Calculated properties

1. PbSn4S5 [I4/mmm], +1.6% biaxial strain in the (001) plane: WC volume 25 Å^3/atom
2. GeSn2N4 [Pm], at 2 GPa: DFT (PBE) CBM effective mass 0.17 mₑ
3. YLiNCl [R3m]: DFT-LDA CBM effective mass 0.68 mₑ
4. In2TeSe [Cm], Cm order with 48% unlike pairs: B3LYP computed bandgap 1.1 eV
5. Al2InPAs2 [I-4m2]: PW91 volume 24 Å^3/atom
6. PbMgSSe [Pmm2]: DFT (PBE) theoretical density 5.357 g cm⁻³, mean nearest-neighbour distance 2.671 Å, a 4.230 Å, unit cell dimension b 5.652 Å, cell parameter along the c axis 4.442 Å, Mg-site bond length averaged over the 2 nearest neighbours 2.471 Å
7. WNbSe4 [P-6m2]: optB88-vdW density of states within about 0.2 eV of the Fermi energy 0.483 states/eV per atom
8. AlB2-type TiB2 [P6/mmm]: MS2 density of states within about 0.2 eV of the Fermi energy 0.138 states/eV per atom
9. CrV2TlF11 [C2/m]: PBE+U volume 14 Å^3/atom
10. MgP2TiS6, 2D slab: r2SCAN meta-GGA (remark: not the ground state) VBM depth below vacuum 4.8 eV
11. PbZrO3 [P4mm]: r2SCAN meta-GGA CBM effective mass 0.34 mₑ
12. NbNaN2 [R-3m], +1% biaxial strain parallel to (0001): SCAN volume 12 Å^3/atom
13. perovskite-type Rh3LaB, +1.5% uniaxial deformation along [001]: MACE-MPA-0 (machine-learned potential) lowest ω_opt(Γ) (< 0 if imaginary) 93.97 1/cm
14. rocksalt titanium nitride [Fm-3m], -1.5% biaxial strain parallel to (001): optB86b-vdW volume 9 Å^3/atom; vs measured: unstrained TiN (Fm-3m): volume 9.49 Å³/atom (diffraction)
15. ordered Si1.5Sn0.5C [P3m1], (0001) biaxial strain, ε∥ = +2.4%, ε⊥ = 0: PET-OMat-S (machine-learned potential) strain energy Es 12.23 meV per atom, half-trace of the in-plane stress tensor (compression negative) 4.894 GPa
16. Ti2ZrBa3O9 [P4mm], -2% biaxial strain parallel to (001): SCAN computed bandgap 2.2 eV
17. tetragonal PTO: r2SCAN meta-GGA volume 13 Å^3/atom; vs measured: volume 12.62 Å³/atom (298 K, diffraction)
18. rutile tin dioxide, +1.5% biaxial strain parallel to (001): PW91 lowest ω_opt(Γ) (< 0 if imaginary) 77.01 1/cm
19. B1 zinc oxide: MACE-MPA-0+D3(BJ) (machine-learned potential) energy relative to wurtzite 90.47 meV per atom
20. Sc3CoC4 [Immm], +2% biaxial strain in the (001) plane: PET-MAD-S 1.6 (machine-learned potential) volume 11 Å^3/atom; vs measured: unstrained Sc3CoC4 (Immm): volume 11.11 Å³/atom (293 K, diffraction)
21. Re2Sn2S7Se [P3m1]: PBE+D3(BJ) density of states within about 0.4 eV of the Fermi energy 0.396 states/eV per atom
22. ordered Mg0.5Zn0.5O [Pmn21], -1% biaxial strain parallel to (001): DFT (PBEsol) CBM effective mass 0.27 mₑ
23. Li2ZrWO6 [R3], -1.5% biaxial strain in the (0001) plane, other dimensions held: vdW-DF-cx (remark: doubtful: the result may have an error that comes from the set-up or the analysis) CBM effective mass 1.18 mₑ
24. ScCdCuO3 [P3m1]: r2SCAN meta-GGA volume 12 Å^3/atom